Computed values

When a (110) slab of SnPtGe in #216 (8.8 Å thin film) is calculated with optB88-vdW, the computed E_gap is 0.00 eV.
We ran DFT (PBEsol) on a (11-20) slab of Sr2P in #166 (6.7 Å thin film) and found that its computed E_gap is 0.00 eV.
When YZn2Sn2 in Cmcm is calculated with DFT-LDA, the computed E_gap is 0.00 eV.
We ran hybrid DFT (HSE06) on Ta3NbSn8 in P422 and found that its computed E_gap is 0.00 eV.
We ran hybrid DFT (HSE06) on a film with its surfaces parallel to the (001) planes of Ti2TaNb8 (film thickness ~12 Å, plane indexed on the ordered lattice) and found that its computed E_gap is 0.00 eV.
When a film with its surfaces parallel to the (100) planes of NbNi8 (roughly 11 Å in thickness, a {110} face of the cubic parent, outermost nickel substituted with cobalt) is calculated with HSEsol, the computed E_gap is 0.00 eV.
When LiSrP in #194 is calculated with hybrid DFT (HSE06), the computed E_gap is 2.07 eV.
We ran DFT (PBEsol) on the (100) surface of Ti5WZn2 in I4/mmm (11.3 Å film) and found that its computed E_gap is 0.00 eV.
We ran HSE12s on Au8Sn in I4/mmm and found that its computed E_gap is 0.00 eV.
When the (110) surface of SnCoGe in F-43m (6.2 Å film) is calculated with DFT-LDA, the computed E_gap is 0.00 eV.
When Zr2FeZn in #65 is calculated with PBEsol+DMFT, the computed E_gap is 0.00 eV.
When AgAu3In4O8 in #166 is calculated with DFT (r2SCAN), the computed E_gap is 0.52 eV.
When Ni2Fe2CoPd2 in #6 is calculated with hybrid DFT (HSE06), the computed E_gap is 0.00 eV.
When the (110) surface of CaNbRh2 in P4/mmm (6.7 Å film) is calculated with hybrid DFT (HSE06), the computed E_gap is 0.00 eV.
We ran MGGAC on SrIrZn2 in #194 and found that its computed E_gap is 0.00 eV.
We ran PBEsol+DMFT on a film with its surfaces parallel to the (10-10) planes of TaCrGe (thickness ≈ 12 Å, indices referred to the ordered cell, W substituted for the outermost Ta) and found that its computed E_gap is 0.00 eV.
We ran hybrid DFT (HSE06) on a (001) slab of InRhO3 in #62 (7.9 Å thin film) and found that its computed E_gap is 1.93 eV.
When the (010) surface of Bi3SbTe6 in P21/m (8.6 Å film) is calculated with hybrid DFT (HSE06), the computed E_gap is 1.29 eV.
When the (101) surface of Pd5Ag in P4/mmm (10.7 Å film) is calculated with hybrid DFT (HSE06), the computed E_gap is 0.00 eV.
We ran mTASK on Mg3RhAg2 in #164 and found that its computed E_gap is 0.00 eV.
We ran HSEsol on a sheet of SiBiTe3 in P-31m (2 layers) and found that its computed E_gap is 1.58 eV. Measurements on bulk SiBiTe3 (R-3) find a band gap of 0.25 eV (infrared absorption edge).
We ran DFT (r2SCAN) on Zr4NiBi2 in I4/mcm and found that its computed E_gap is 0.00 eV.
When the (0001) surface of RhZn2Ga in P63/mmc (11.9 Å film) is calculated with HSE12s, the computed E_gap is 0.00 eV.
We ran DFT (PBEsol) on a film with its surfaces parallel to the (100) planes of Mn2Ga5 (≈9 Å thick, Ga → In substitution at the outermost Ga sites) and found that its computed E_gap is 0.00 eV.